Task: estimate the GGA-PBE result for Li2InIO6 (R3).
Answer: volume 12.1 Å³/atom

Task: estimate the r2SCAN+U result for Cl6K2MnTi (Pmc21).
Answer: volume 26.4 Å³/atom

Task: estimate the GGA-PBE result for BaLi2Sn (Pmmn).
Answer: volume 28.6 Å³/atom

Q: What does r2SCAN+rVV10 give for AtBa2Bi (R-3m)?
A: The volume is 47.5 Å³/atom.

Q: What does r²SCAN give for BeNiO3 (P63/m)?
A: The volume is 9.3 Å³/atom.

Task: estimate the r²SCAN result for EuSe2Sr (P63mc).
Answer: volume 30.2 Å³/atom

Task: estimate the GGA-PBE result for P2Re2Ta (P63/mmc).
Answer: volume 14.8 Å³/atom

Q: What does r²SCAN give for cubic BaFeO3?
A: The volume is 12.2 Å³/atom.
Experiment gives BaFeO3 (R3m) a volume of 13.08 Å³/atom (293 K, diffraction).

Task: estimate the r²SCAN result for B5Fe2Mn2W (I41/a).
Answer: volume 8.9 Å³/atom

Q: What does r²SCAN give for Al14Co15Ga4Mn4 (R-3m)?
A: The volume is 11.9 Å³/atom.

Q: What does r²SCAN give for H4V2Zr (I41/a)?
A: The volume is 8.3 Å³/atom.

Task: estimate the r2SCAN+U result for inverse spinel nickel cobaltite (P4122).
Answer: volume 9.7 Å³/atom

Q: What does GGA-PBE give for BLiO (Imma)?
A: The volume is 7.6 Å³/atom.

Task: estimate the GGA-PBE result for Rb2NiO2 (I4/mmm).
Answer: volume 23.7 Å³/atom
When Rb2NiO2 (I4/mmm) is measured, the volume is 22.82 Å³/atom (diffraction).

Task: estimate the r2SCAN+rVV10 result for F8SiTh (Amm2).
Answer: volume 14.2 Å³/atom

Q: What does r²SCAN give for CuMoO6Ta (R3)?
A: The volume is 11.9 Å³/atom.

Task: estimate the r²SCAN result for TlLaTe2 (R-3m).
Answer: volume 38.3 Å³/atom

Q: What does r2SCAN+U give for orthorhombic manganese orthovanadate?
A: The volume is 11.9 Å³/atom.
In the lab, it shows a volume of 11.96 Å³/atom (153 K, diffraction).

Q: What does r²SCAN give for Li2SnF6 (lithium hexafluorostannate) (Fddd)?
A: The volume is 12.1 Å³/atom.

Q: What does rev-vdW-DF2 give for AuCl (gold(I) chloride) (I41/amd)?
A: The volume is 25.1 Å³/atom.

Q: What does r2SCAN+rVV10 give for Ag2Cl4I2Re (P21/c)?
A: The volume is 27.9 Å³/atom.

Task: estimate the r²SCAN result for Bi2Pt3Se2 (I213).
Answer: volume 22.8 Å³/atom

Q: What does GGA-PBE give for Lu2CuBeO5 (P4/nmm)?
A: The volume is 11.8 Å³/atom.

Task: estimate the r2SCAN+rVV10 result for Br3S4Si2Ti (Imma).
Answer: volume 26.9 Å³/atom

Q: What does HSE give for LiLuO8W2 (C2/c)?
A: The volume is 12.1 Å³/atom.

Q: What does r²SCAN give for GdInPt4 (F-43m)?
A: The volume is 18.3 Å³/atom.

Q: What does r2SCANh give for AlGeHSr (P-3m1)?
A: The volume is 19.6 Å³/atom.

Q: What does r²SCAN give for Dy2S2Se (P-3m1)?
A: The volume is 24.4 Å³/atom.

Q: What does r2SCAN+rVV10 give for ClEuF6P (P63/mmc)?
A: The volume is 14.7 Å³/atom.

Task: estimate the GGA-PBE result for AgVO3 (silver metavanadate) (C2).
Answer: volume 17.6 Å³/atom
Experimentally, AgVO3 (C2/c) has a volume of 14.08 Å³/atom (diffraction).

Q: What does r2SCAN+rVV10 give for Ba2AuAs (Fm-3m)?
A: The volume is 31.0 Å³/atom.

Q: What does r²SCAN give for Al3LiP2S2 (F-43m)?
A: The volume is 19.9 Å³/atom.